We ran PET-OMAD-S (machine-learned potential) on cubic Ta₃Mo in Fm-3m and found that its ΔHf is -0.1 eV per atom. When wurtzite cadmium selenide ((10-10)-plane biaxial strain: +1%, cell clamped out of plane) is calculated with DFT-HSE06, the computed lowest direct band-gap energy E_dir is 1.500 eV. Experiment gives CdSe (P63mc) a band gap of 1.75 eV (n-type). When trigonal Nb₃VP₄ in P3m1 is calculated with DFT-PBEsol, the ΔHf is -0.8 eV per atom. We ran r2SCAN+SOC on orthorhombic HfRh₂Zn in Pmmm (with the lattice vectors of TaRh₂Zn) and found that its computed bandgap is 0.0 eV. When FrGaS2 in C2/c is calculated with r2SCAN+rVV10, the ΔHf is -1.3 eV per atom. We ran DFT-r2SCAN on tetragonal Hf₂CN in P4/nmm and found that its phonon contribution to the basal-plane electrical resistivity at 300 K is 9.993 μΩ cm, its e-ph resistivity at 300 K (I ∥ c) is 34.66 μΩ cm, its electron-phonon coupling constant λ is 0.377 and its conduction-electron mean free path at 300 K is 12.11 nm. We ran PET-OMat-S (machine-learned potential) on tetragonal Sc₂CoIn in P4/mmm ((100) biaxial strain, ε = -1%) (remark: without LO-TO splitting) and found that its highest phonon wavenumber at q = 0 (without LO–TO splitting) is 265 cm^-1. When trigonal AlSiCN in P3m1 (-1.6% axial strain in the [11-20] direction) is calculated with PET-OMAD-S (machine-learned potential), the strain-induced change in total energy is 3.339 meV per atom and the uniaxial tensile stress (negative in compression) is -6.240 GPa. When monoclinic CsNaCdO₂ in C2/m is calculated with DFT-r2SCAN, the lowest zone-centre optic mode frequency (negative when imaginary) is 39.75 cm^-1, the average high-frequency dielectric constant is 3.721 and the zero-frequency electronic refractive index (directional average) is 1.929. We ran rSCAN on Y2C in P63/mmc (remark: doubtful: it includes the strain energy of another functional's geometry) and found that its ΔHf is -0.4 eV per atom. We ran LDA (VWN) on monoclinic TaWSe₃S in Pm ((001) biaxial strain, ε = +1.5%) and found that its D(E) averaged from about 0.2 eV below to about 0.2 eV above EF is 0.494 states/eV per atom. When cubic K₂LiSb in F-43m is calculated with optB88-vdW, the ΔHf is -0.5 eV per atom. When triclinic KB₃S₅ in P1 (-1.2% axial strain in the [010] direction) is calculated with DFT-r2SCAN, the lowest zone-centre optic mode frequency (negative when imaginary) is 76.23 cm^-1. We ran DFT (LDA) on trigonal Ge₂S₃Te in P3m1 and found that its D(E) averaged from about 0.2 eV below to about 0.2 eV above EF is 0.366 states/eV per atom. We ran DFT-PBEsol on tetragonal HfPtAuCu in I-4m2 and found that its D(E) averaged from about 0.2 eV below to about 0.2 eV above EF is 0.559 states/eV per atom, its average Fermi velocity is 2.245 10⁵ m/s, its Hill-averaged shear modulus GH is 46.28 GPa, its aggregate Young's modulus Y (VRH) is 128.6 GPa, its second-order elastic constant C11 is 220.5 GPa and its second-order elastic constant C12 is 172.9 GPa. We ran DFT-HSE06 on trigonal Hg₃Zn₃SeTe₅ in P3m1 (under 1.5 GPa) and found that its average volume per atom is 30 Å³/atom. When tetragonal HfNb₂Pt in P4₂/mmc is calculated with DFT-r2SCAN, the ΔHf is -0.5 eV per atom. When monoclinic SnGeSi₂O₈ in P2/m is calculated with DFT (LDA), the ΔHf is -2.5 eV per atom. When Ge2C3 in I-4m2 (on the lattice of Si2C3) is calculated with DFT-HSE06, the computed lowest direct band-gap energy E_dir is 1.778 eV. When monoclinic Au₄CuIn in C2/m is calculated with optB86b-vdW, the D(E) averaged from about 0.2 eV below to about 0.2 eV above EF is 0.303 states/eV per atom. When Ta2AuSi in P4/mmm is calculated with PET-OMat-S (machine-learned potential) (remark: doubtful: the cell is unstable against strain in DFT), the second-order elastic constant C11 is 236.2 GPa, the second-order elastic constant C12 is 170.2 GPa, the second-order elastic constant C13 is 151.0 GPa, the second-order elastic constant C33 is 248.2 GPa and the second-order elastic constant C44 is 78.95 GPa. We ran DFT (LDA) on cubic CoAl₂ in Fm-3m and found that its B0 is 131 GPa. When rhombohedral CsLuSSe in R3m is calculated with DFT (LDA), the average volume per atom is 27 Å³/atom. We ran r2SCAN+D3(BJ) on gray selenium ((10-10) biaxial strain, ε = -2%) and found that its average volume per atom is 27 Å³/atom. Measurements on unstrained Se (P3121) find a volume of 26.10 Å³/atom (diffraction). We ran PET-OMAD-S (machine-learned potential) on pyrite-type platinum diphosphide and found that its average volume per atom is 15 Å³/atom. In the lab, PtP2 (Pa-3) shows a volume of 15.40 Å³/atom (diffraction). When orthorhombic MgRuO₄ in Pnc2 is calculated with DFT-r2SCAN, the ΔHf is -1.5 eV per atom. We ran DFT-PBEsol on KAuSe2 in P4/mbm (-3% biaxial strain in the (100) plane, other dimensions held) and found that its lowest zone-centre optic mode frequency (negative when imaginary) is 25.53 cm^-1. We ran DFT-PBEsol on tetragonal Zn₃WN₄ in I-42m and found that its average volume per atom is 12 Å³/atom. When monoclinic SrNi₃ZnAl in P2/m is calculated with DFT-r2SCAN, the average volume per atom is 16 Å³/atom. When 6H-SiC in P63mc (+1% biaxial strain in the (10-10) plane) is calculated with DFT-r2SCAN, the strain-induced change in total energy is 3.643 meV per atom and the mean in-plane normal stress in the tension-positive convention is 5.559 GPa. When rhombohedral ScTiP₂ in R-3m (under 10 GPa) is calculated with MACE-MPA-0 (machine-learned potential) (remark: without LO-TO splitting), the highest phonon wavenumber at q = 0 (without LO–TO splitting) is 391 cm^-1. When orthorhombic Zr₂Zn₃Al in Pmm2 is calculated with SevenNet-0 (machine-learned potential) (remark: without LO-TO splitting), the highest phonon wavenumber at q = 0 (without LO–TO splitting) is 320 cm^-1.